DFT results

PBEsol0 run on ordered MoSe1.5Te0.5 (P3m1), -1.6% biaxial strain in the (0001) plane finished: theoretical direct band gap = 2.383 eV [experimental value: MoSe1.5Te0.5 (alloy, P63/mmc): optical gap = 1.42 eV (1 layer, photoluminescence peak)]
HSE06@PBE run on ordered Ge2.5Si0.5N4 (F-43m) finished: theoretical direct band gap = 3.038 eV
GW (G0W0@PBE) run on Ba2ScNbO6 (Pmm2) finished: theoretical direct band gap = 2.873 eV
r2SCAN run on InZnSiN3 (Cc), -1.2% biaxial strain in the (001) plane finished: theoretical direct band gap = 2.355 eV
HSE06@PBE run on ordered Ge0.75Si0.25O2 (C2/m), +2% uniaxial strain along [001], other dimensions held finished: theoretical direct band gap = 4.063 eV
HSE06@PBE run on NaCl-type lithium iodide, at 1 GPa finished: theoretical direct band gap = 5.430 eV [experimental value: LiI (Fm-3m) at ambient pressure: band gap = 5.9 eV]
HSE06 run on ordered In0.5Ga0.5N (P3m1), on the lattice of InAlN2 finished: theoretical direct band gap = 1.461 eV [experimental value: In0.5Ga0.5N (alloy, wurtzite, P63mc): band gap = 1.75 eV (film, 295 K, optical absorption)]
B3LYP run on InCu2ScO4 (C2/m), -3% biaxial strain in the (001) plane finished: theoretical direct band gap = 3.469 eV
PBE0@PBE run on HgZn3S4 (Pm), at 1.5 GPa finished: theoretical direct band gap = 3.042 eV
LDA run on Mg2PBr (P-6m2), +3% shear strain between [1-100] and [11-20] finished: theoretical direct band gap = 0.596 eV
B3LYP run on Zr3Ge3N8 (C2), +1% biaxial strain in the (100) plane finished: theoretical direct band gap = 3.133 eV
GLLB-SC run on HfSn2S6 (P-3m1) finished: theoretical direct band gap = 2.567 eV
GW (G0W0@PBE) run on Al2GaPAs2 (P3m1), +2.25% biaxial strain in the (0001) plane finished: theoretical direct band gap = 1.330 eV
HSE06@PBE run on MgSiO3 (magnesium metasilicate) (R3c), +1.5% uniaxial strain along [0001] finished: theoretical direct band gap = 6.847 eV [experimental value: unstrained MgSiO3 (enstatite, Pbca): band gap = 8.8 eV (300 K, normal-incidence specular reflectance)]
HSE06@PBE run on ordered ZnS0.75Se0.25 (P3m1), +1% uniaxial strain along [11-20] finished: theoretical direct band gap = 2.686 eV
HSE06@PBE run on Zn3CS (R32) finished: theoretical direct band gap = 2.322 eV
r2SCAN run on wurtzite aluminum arsenide, +3% biaxial strain in the (0001) plane, other dimensions held finished: theoretical direct band gap = 1.771 eV [experimental value: unstrained AlAs (F-43m): smallest direct gap = 3.02 eV (300 K)]
HSE06@PBE run on InGaTe2 (I222) (remark: doubtful: the step to a band edge, which was taken from another method's bands, may not hold here) finished: theoretical direct band gap = 0.478 eV
PBE run on PbCsIClBr (Pmmm), +1.5% shear strain between [010] and [100] finished: theoretical direct band gap = 1.603 eV
GW (G0W0@PBE) run on zinc-blende aluminium phosphide (F-43m), -1.2% biaxial strain in the (110) plane finished: theoretical direct band gap = 3.981 eV [experimental value: unstrained AlP (zincblende, F-43m): smallest direct gap = 3.62 eV (300 K, excitonic gap, photoluminescence)]
r2SCAN run on AlScInN3 (P3m1) finished: theoretical direct band gap = 2.672 eV
HSE06@PBE run on GeSi2N4 (P21/m), -1% uniaxial strain along [010] finished: theoretical direct band gap = 5.407 eV
PBEsol run on Ga2Al2PSb3 (P-4m2) finished: theoretical direct band gap = 0.624 eV
PBEsol run on LiNbO3-type zinc metastannate (R3c) finished: theoretical direct band gap = 1.200 eV [experimental value: band gap = 3.4 eV]